Simulation summary

HSE06 predicts that BaSr3Ca4Sb4 (space group Amm2) has a calculated bandgap energy of 0.5 eV. HSE06+D3(BJ) predicts that WSSe (space group R3m, #160) (under biaxial strain of +1.5% in the (0001) plane) has a calculated bandgap energy of 1.2 eV. In experiments on WSSe (R3m), the optical gap is 1.84 eV (film, 1 layer, photoluminescence band centre). DD-PBE0+SOC gives orthorhombic barium indate (under biaxial strain of +1% in the (001) plane) a calculated bandgap energy of 2.7 eV. In the lab, Ba2In2O5 (Ima2) shows an optical gap of 2.94 eV (at an unstated temperature, by diffuse reflectance spectroscopy, on a polycrystal). r²SCAN gives ScGa<sub>2</sub>AlN<sub>4</sub> (space group Pmm2, #25) (+3% [100] uniaxial strain) a calculated bandgap energy of 2.8 eV. r2SCAN0+SOC predicts that AlIn<sub>2</sub>AuO<sub>6</sub> (space group P-1, #2) has a calculated bandgap energy of 4.7 eV. HSE06 predicts that ZnGePAs (space group I2<sub>1</sub>2<sub>1</sub>2<sub>1</sub>, #24) has a calculated bandgap energy of 1.7 eV. GW (G0W0 from HSE06) predicts that chalcopyrite CuBS<sub>2</sub> (under biaxial strain of +1% in the (110) plane) has a calculated bandgap energy of 2.8 eV. In experiments on CuBS2 (I-42d), the optical gap is 3.61 eV (at an unstated temperature, by diffuse reflectance, on a powder). PBEsol gives CaRhN (space group P4/mmm) a calculated bandgap energy of 0.0 eV.